Calculated properties

K3ScNb2O8 (P-3m1) | HSE06 | theoretical direct band gap: 5.70 eV
Heusler AlHfCu₂ | r2SCAN | intermediate principal plasma energy normalized to the largest: 1 | solar absorptance of a flat surface: 47 % | visible light transmission (VLT) at 200 nm film thickness: 0.00 % | −ε′/ε″ (555 nm): 0.12 | reflectance (555 nm): 49 % | ΔR between polarizations at 555 nm: 0 points
SrHfSb2 (R-3m) | r²SCAN+rVV10, for the best-conducting or the mean polarisation (remark: above a zero of ε1 at 0.54 eV that is too damped to count) | lowest plasmon energy ħω_p (highest-conductivity or averaged polarization): 14.50 eV
bcc Fe (Im-3m) | r²SCAN+rVV10 | site magnetic moment (max.): 2.80 μ_B | magnetisation μ_0M: 2.65 T | spin polarization ratio at the Fermi energy (absolute value): 65 % | energy of the lowest non-ferromagnetic order relative to the ferromagnetic state: 355 meV per magnetic atom; vs observed: ordered moment = 2.22 μB (bcc, for Fe, polarised neutron diffraction), saturation magnetisation = 2.16 T (bcc, 293 K)
YBe₂B₅O₁₁ (Pna2₁) | HSE06 | theoretical energy gap: 7.2 eV
MoNaN₂ (Pbca) | r2SCAN | ΔE_f: -0.5 eV per atom
Ti₂Fe₂O₇ (P-1) | r²SCAN+U | ρ_calc: 4.60 g/cm^3 | energy relative to competing phases: 29 meV atom⁻¹
AlSc₂ (P6₃/mmc) | Meep, on r²SCAN | WGP extinction ratio at 365 nm: 24.0 dB | wire-grid polarizer transmittance at 365 nm: 65 %
spinel Zr₂CuS₄ | r²SCAN+rVV10, from the Fermi surface | average plasma frequency ω_p: 3.29 eV
Ca7Ge3N2 (C2/m) | r2SCAN | shear modulus: 34 GPa | Young's modulus: 85 GPa
monoclinic GaAlO3 (C2/m) | r2SCAN | theoretical energy gap: 4.2 eV; vs observed: GaAlO3 (alloy, R-3c): band gap = 6.45 eV (film, XPS energy-loss onset)
W₃Nb (Fm-3m) | the Boltzmann equation for a metal (on r²SCAN's electron-phonon coupling, with PBEsol's spin-orbit correction) | r2SCAN electron mean free path at room temperature, including any spin-orbit correction: 21.3 nm | phonon contribution to the electrical resistivity at room temperature at the r2SCAN level, with any spin-orbit coupling (SOC) correction included: 5.14 μΩ cm | electrical resistivity of a square nanowire 8 nm wide at room temperature (r2SCAN, with any SOC correction): 19.1 μΩ cm | τ_Drude (300 K, r2SCAN, SOC-corrected where applicable): 20.7 fs | ratio of worst-direction to best-direction resistivity in r2SCAN, after any SOC correction: 1.00 | r2SCAN electron-phonon resistivity at room temperature in the lowest-resistivity direction, including any SOC correction: 5.14 μΩ cm
Zn₂Cu₄Y (I4/mmm) | r2SCAN | ΔE_f: -0.2 eV per atom
GaMg₂AgS₄ (I-42m) | r2SCAN | ρ_calc: 3.33 g/cm^3 | energy relative to competing phases: 12 meV atom⁻¹ | cohesive energy: 3.76 eV per atom
LSO (LSO) | HSE06 | κ_L along the highest-κ_L direction (BTE, HSE06, 300 K): 3.78 W/m-K
Sc4SbS3 (P63/mmc) | r²SCAN+rVV10 | volume per atom: 19 A^3/atom
Be₂Sr₃O₅ (P2₁/c) | r2SCAN | high-frequency dielectric constant: 3.18 | frequency of the softest optical mode at the Brillouin-zone center: 16 cm^-1 | maximum zone-center phonon frequency with LO-TO splitting: 1074 cm^-1 | lowest polar transverse optical phonon frequency ω_TO: 16 cm^-1
Cu2In2Te3S (C2) | strained cells' levels (r²SCAN, without spin-orbit coupling) | hole deformation potential: 2.2 eV
Zn₃PBr₂Cl (Pm) | HSEsol | magnetic moment per atom: 0.0 μB/atom
ordered In₀.₅Al₀.₅N (Pna2₁), (120) surface plane | r2SCAN | surface energy: 1.9 J m-2
Mg2Si (Pnma) | r2SCAN | volume per atom: 19 A^3/atom; vs observed: Mg2Si (Fm-3m): volume = 21.34 Å³/atom (diffraction)
Ge2Te3 (C2) | r²SCAN+rVV10 | volume per atom: 34 A^3/atom
ZnLuRbSe₃ (Cmcm) | DD-RSH-CAM with spin-orbit coupling | theoretical excess of the smallest direct bandgap over the fundamental bandgap at the DD-RSH-CAM level: 0.10 eV
zinc diselenide (ZnSe₂) (P-42₁m) | r²SCAN+rVV10 | ΔE_f: -0.5 eV per atom